Simulation summary

## double perovskite strontium aluminum tantalate
DFT (PBE) results
static dielectric constant: 26.9
experimental value: static permittivity 12

## rhombohedral Ca2SrP2O8 [R-3m, rhombohedral], +3.6% uniaxial deformation along [0001]
DFT (PBEsol) results
volume: 11.9 Å³ per atom

## hexagonal HfCo6Ge6 [P6/mmm, hexagonal], (0001) plane strained biaxially by +2.4%, remaining dimensions unchanged
DFT (PBEsol) results
density of states within about 0.4 eV of the Fermi level: 0.752 states/eV per atom
mean in-plane stress, positive in tension: 8.939 GPa

## tetragonal NiRhAl2 [P4/mmm, tetragonal]
DFT (r2SCAN) results
formation energy: -0.91 eV per atom

## trigonal InGa2N3 [P3m1, trigonal], +1% biaxial strain parallel to (0001)
DFT (PBEsol) results
hole mass (harmonic mean over directions): 0.290 m_e
energy relative to the unstrained cell: 2.511 meV/atom
mean in-plane stress, positive in tension: 3.198 GPa

## trigonal Ga5BAs6 [P3m1, trigonal]
DFT (r2SCAN) results
shear modulus (Hill average): 50.49 GPa
Young's modulus (Hill average): 124.7 GPa
elastic constant C11: 146.7 GPa
elastic constant C12: 46.64 GPa
elastic constant C13: 36.23 GPa

## monoclinic Sc2AlN3 [C2/m, monoclinic]
PET-OMat-S (machine-learned potential) results
formation energy: -1.66 eV per atom

## Na2HgO2 [I4/mmm], +2.4% biaxial strain in the (001) plane, other dimensions held
DFT (PBE) results
remark: doubtful
hole mass (harmonic mean over directions): 1.961 m_e

## rhombohedral ordered InP0.5As0.5 [R3m, rhombohedral], +1.2% biaxial strain parallel to (11-20)
DFT (PBE) results
volume: 28.5 Å³ per atom

## orthorhombic SnGe4Si [Imm2, orthorhombic], +2% biaxial strain parallel to (001)
SevenNet-l3i5 (machine-learned potential) results
energy relative to the unstrained cell: 5.511 meV/atom
mean in-plane stress, positive in tension: 1.741 GPa

## rhombohedral Sc2InGaO6 [R3, rhombohedral], -2.25% uniaxial deformation along [11-20]
MACE-MPA-0 (machine-learned potential) results
volume: 11.7 Å³ per atom

## orthorhombic Sr2AuC [Cmcm, orthorhombic]
DFT (r2SCAN) results
density: 6.317 g/cm³
mean distance to the nearest neighbour: 2.719 Å
lattice constant a: 4.067 Å
lattice constant b: 19.56 Å
lattice constant c: 5.079 Å
mean distance from the C site to its 6 nearest neighbours: 2.723 Å

## hexagonal CeYIr6B4 [P6/mmm, hexagonal]
DFT (PBEsol) results
formation energy: -0.68 eV per atom

## monoclinic In2GaAlP2As2 [Pm, monoclinic], Pm-ordered, unlike-pair fraction 46%
DFT (PBE) results
volume: 25.0 Å³ per atom

## monoclinic SnSi2O6 [C2, monoclinic]
DFT (PBEsol) results
static dielectric constant: 5.8

## cubic K2PtCl6 (potassium hexachloroplatinate) [Fm-3m, cubic], keeping the K2PtBr6 lattice
TPSS results
hole mass (harmonic mean over directions): 3.481 m_e

## cubic hafnium oxide
LAK results
volume: 10.9 Å³ per atom
experimental value: volume 11.15 Å³/atom (diffraction)

## orthorhombic ordered Zr0.5Ti0.5Si2 [F222, orthorhombic]
DFT (PBEsol) results
lattice constant a: 4.922 Å
lattice constant b: 8.419 Å
lattice constant c: 8.726 Å
density: 4.618 g/cm³
mean distance to the nearest neighbour: 2.586 Å
shortest distance from Ti to its first shell of neighbours: 2.614 Å

## MoReSe4, free-standing 2D crystal
DFT (LDA) results
remark: doubtful: it includes the strain energy of another functional's geometry
formation energy: -0.40 eV per atom

## ThGeO4 [I41/a], +1.5% biaxial strain in the (001) plane, other dimensions held
DFT (r2SCAN) results
mean distance to the nearest neighbour: 1.888 Å
shortest distance from Ge to its first shell of neighbours: 1.782 Å
longest distance from Ge to its first shell of neighbours: 1.782 Å

## trigonal ordered Cd0.75Zn0.25Se [P3m1, trigonal], +3% uniaxial deformation along [11-20]
DFT (PBEsol) results
computed smallest direct gap: 0.507 eV

## Y2ScGaAlN5 [Cm], +1.5% uniaxial strain along [100]
WC results
computed smallest direct gap: 1.299 eV

## trigonal Sn3S5Se [P3m1, trigonal], (0001) plane strained biaxially by -2.25%, remaining dimensions unchanged
DFT (LDA) results
computed smallest direct gap: 1.160 eV

## Janus SnSSe [P3m1, trigonal], +1.5% biaxial strain parallel to (0001)
DFT (LDA) results
remark: doubtful
hole mass (harmonic mean over directions): 0.532 m_e